DFT results

revTPSS run on TiZr2NbSi8 [Pmm2] (remark: doubtful: it includes the strain energy of another functional's geometry) finished: formation energy from the elements = -0.69 eV/atom
GFN1-xTB (tight binding) run on SnSi4Ge5 [Cm] (remark: without LO-TO splitting) finished: highest optical phonon frequency at Γ = 345 cm^-1
MACE-MPA-0 (machine-learned potential) run on YRu3AlSi [P6_3/mmc] finished: second-order elastic constant C44 = 72.08 GPa
DFT-LDA run on Ca3PSb [Pmm2] finished: computed electronic band gap = 0.25 eV
SevenNet-0 (machine-learned potential) run on Fe2RhNi5 [Pmmm] finished: compression modulus = 174 GPa
HSE06@PBE run on InGa3Se2S2 [P3m1], at 4.5 GPa finished: computed electronic band gap = 1.60 eV
r²SCAN run on 15R-SiC [R3m], +0.5% biaxial strain in the (0001) plane finished: wavenumber of the lowest-lying optical phonon at the Brillouin zone centre (negative if imaginary) = 170.4 cm^-1, orientationally averaged electronic relative permittivity ε_r,∞ = 6.633, polarization-averaged long-wavelength refractive index = 2.576, Δn (n_e − n_o) = 0.035; vs lab value: SiC (15-layer polytype, R3m): size of the birefringence = 0.0474 (doped, at 584 nm, interference fringes in a prism); unstrained SiC (15R, R3m): electronic permittivity = 6.52 (in the basal plane, 300 K), refractive index = 2.69 (at 589.5 nm, along c, 300 K)
PBE+D3(BJ) run on GaBNAs [P-6m2] finished: formation energy from the elements = 0.21 eV/atom
MS2 run on platinum silicide (PtSi) [P6_3mc] (remark: doubtful: it includes the strain energy of another functional's geometry) finished: energy per atom referenced to the Pnma structure = 432.7 meV/atom
GGA-PBEsol run on YNbCoAu [Amm2], [001] axis strained by +1.5%, remaining dimensions unchanged finished: computed electronic band gap = 0.00 eV
GGA-PBE run on BaSrMo2O6 [P4/mmm], (001) biaxial strain, ε = -2.4% finished: density of states within about 0.2 eV of the Fermi energy = 0.367 states/eV per atom, average in-plane stress (σ_xx + σ_yy)/2 (tensile > 0) = -10.45 GPa
PET-MAD-S 1.6+D3(BJ) (machine-learned potential) run on titanium tetrabromide (TiBr4) [C2/c], (001) biaxial strain, ε = +1.2% finished: energy relative to the unstrained structure = 0.573 meV/atom, average in-plane stress (σ_xx + σ_yy)/2 (tensile > 0) = 0.244 GPa